According to HSE06, Li6MgBr6Cl2 (Fm-3m) has a computed least direct gap of 6.21 eV. At the HSE06 level, In3AsSe3 (P3m1) shows a computed least direct gap of 0.08 eV. According to HSE06, ZrSnO4 (P2/c) has a computed least direct gap of 5.47 eV. According to HSE06, NaGeH(OH) (R-3m) has a computed least direct gap of 2.04 eV. At the HSE06 level, CsTlMoO4 (I-4) shows a computed least direct gap of 4.52 eV. At the HSE06 level, In2(NO2)Cl5 (Amm2) shows a computed least direct gap of 4.00 eV. At the HSE06 level, CsPO3 (P21/c) shows a computed least direct gap of 6.97 eV and a density of 3.66 g/cm³. At the r2SCAN level, LiAlCl4 (I-4) shows a computed least direct gap of 6.69 eV. At the HSE06 level, xenotime-type ScAsO4 shows a computed least direct gap of 6.05 eV. According to r2SCAN+rVV10, TlZnMoO4(OH) (Pnma) has a computed least direct gap of 3.20 eV. At the HSE06 level, Ruddlesden–Popper Cs2SnI2Cl2 shows a computed least direct gap of 2.02 eV and a computed band gap with spin-orbit coupling of 1.84 eV. Experiment gives it an optical gap of 2.62 eV and an optical gap of 2.62 eV (powder, diffuse reflectance). At the HSE06 level, Cs2Ca2W3O12 (P213) shows a computed least direct gap of 6.25 eV. According to HSE06, CdSbS2Cl (Pnma) has a computed least direct gap of 2.45 eV, a computed band gap with spin-orbit coupling of 2.33 eV, a density of 4.59 g/cm³ and an energy above competing phases of 6 meV/atom. According to HSE06, BaScO2F (P4/mmm) has a computed least direct gap of 5.25 eV. At the HSE06 level, BaZrN2 (P4/nmm) shows a computed least direct gap of 2.04 eV. As measured, BaZrN2 (P4/nmm) has a smallest direct gap of 1.99 eV (298 K, diffuse reflectance). According to HSE06, Ba15Be4O12Te7 (P-3m1) has a computed least direct gap of 1.55 eV. At the HSE06 level, SnWO4 (I41/a) shows a computed least direct gap of 3.39 eV. Measurements on SnWO4 (β (cubic), P213) find a band gap of 2.7 eV (direct, approximate). At the HSE06 level, GaAl2AsSe3 (Cm) shows a computed least direct gap of 1.94 eV. At the HSE06 level, PtSnS (Pca21) shows a computed least direct gap of 1.23 eV. According to HSE06, KMgPO4 (Pna21) has a computed least direct gap of 6.47 eV. According to HSE06, RbK2As (Fm-3m) has a computed least direct gap of 1.48 eV. According to HSE06, Cs2CuMoCl6 (Fm-3m) has a computed least direct gap of 2.69 eV and a density of 4.00 g/cm³. At the HSE06 level, NaNbN2 (P63/mmc) shows a computed least direct gap of 2.26 eV. At the HSE06 level, CdI2-type MgCl2 shows a computed least direct gap of 6.95 eV. When MgCl2 (R-3m) is measured, the band gap is 9.2 eV. At the HSE06 level, K2PdTe (Cmcm) shows a computed least direct gap of 1.50 eV. According to HSE06, SO3 (P21/c) has a computed least direct gap of 7.59 eV. At the HSE06 level, KZnP (P-6m2) shows a computed least direct gap of 1.67 eV. According to HSE06, cristobalite-type BAsO4 (I-4) has a computed least direct gap of 7.42 eV, a density of 3.56 g/cm³ and an energy above competing phases of -78 meV/atom. Experiment gives it a density of 3.64 g/cm³ (tetragonal, 298 K). At the HSE06 level, AgAuO2 (C2/m) shows a computed least direct gap of 1.89 eV, a density of 8.84 g/cm³ and an energy above competing phases of 34 meV/atom. At the HSE06 level, Na2CN2 (C2/m) shows a computed least direct gap of 4.86 eV. According to HSE06, Hg2Ta2O7 (Fd-3m) has a computed least direct gap of 2.68 eV and a computed band gap with spin-orbit coupling of 1.99 eV. Experimentally, Hg2Ta2O7 (Fd-3m) has a band gap of 1.8 eV (n-type electrode). At the r2SCAN+rVV10 level, VO2F·H2O (Cm) shows a computed least direct gap of 2.90 eV.